Computed values

Within N12, Zr₂PdZn in P4/mmm is found to have a density of states within about 0.2 eV of the Fermi level of 0.865 states/eV per atom and a mean Fermi velocity of 3.095 10⁵ m/s.

Within SCAN, MgMoN2 in P63/mmc (+2.4% biaxial strain in the (11-20) plane) is found to have a volume of 10.0 Å³/atom. Experiment gives unstrained MgMoN2 (P63/mmc) a volume of 9.68 Å³/atom (298 K, diffraction).

Within DFT-r2SCAN, MgZnO2 in I41/amd (at 7.5 GPa) is found to have a mean lattice thermal conductivity at 300 K of 23.69 W/(m K), a lattice thermal conductivity across the c axis at 300 K of 24.54 W/(m K), a lattice thermal conductivity along the c axis at 300 K of 21.98 W/(m K) and a mean lattice thermal conductivity at 300 K with a single isotope of each element of 24.15 W/(m K).

Within MACE-MPA-0+D3(BJ) (machine-learned potential), CdAlSbSe in R3m (-2% biaxial strain in the (0001) plane) is found to have a lowest optical phonon at the zone centre (negative if imaginary) of 34.62 cm⁻¹.

monoclinic HfO2 in P21/c (+2.25% shear strain between [001] and [010]) was studied in DFT-HSE06, where its calculated band gap equals 5.63 eV. Experiment gives unstrained HfO2 (P21/c) a band gap of 5.9 eV.

Within DFT-PBEsol, VMnAl in I4mm is found to have a volume of 12.5 Å³/atom.

KIrS₂ in R3m (-1.5% uniaxial strain along [0001]) was studied in SCAN, where its calculated smallest direct gap equals 1.690 eV.

Zn₃SeTe₂ in P3m1 was studied in OFR2, where its electron effective mass equals 0.12 m_e.

Li₂Cd₂PSb in R3m was studied in DFT-PBEsol, where its formation energy equals -0.39 eV/atom.

copper(II) metasilicate in Pmma (+3% uniaxial strain along [010], other dimensions held) was studied in r²SCAN+rVV10 (remark: not the ground state), where its largest spin moment on one atom equals 0.696 μB.

Ge₃S₅Se in Cm was studied in rVV10, where its bulk modulus equals 40 GPa.

Within DFT-PBEsol, InMnSn in P4/nmm (remark: doubtful) is found to have a spin polarisation near the Fermi level of -25.16 %.